Within rev-vdW-DF2, Ga6Se2Te7 in C2/m, No. 12 is found to have a density of states within about 0.4 eV of the Fermi level of 0.381 states/eV per atom.
As measured, MnTe (P63/mmc) has an ordered moment of 4.62 μB (single crystal, for Mn, 2 K, single-crystal neutron diffraction). Within DFT-PBE, alpha-manganese telluride (spins antiparallel between neighbouring (10-10) planes) is found to have a density of states within about 0.4 eV of the Fermi level of 0.458 states/eV per atom, a largest spin moment on one atom of 4.003 μB and an energy relative to the ferromagnetic start of -40.93 meV per Mn atom.
N2NbTa in P2/m, No. 10 was studied in DFT-r2SCAN, where its density of states within about 0.4 eV of the Fermi level equals 0.401 states/eV per atom.
Within DFT-r2SCAN, HfTi2VS8 in Pmmm (+2% biaxial strain in the (100) plane) (remark: doubtful: the average over energy may be far from the value at the Fermi level itself, and can even change the other way) is found to have a density of states within about 0.4 eV of the Fermi level of 0.307 states/eV per atom and a spin polarisation near the Fermi level of 70.44 %.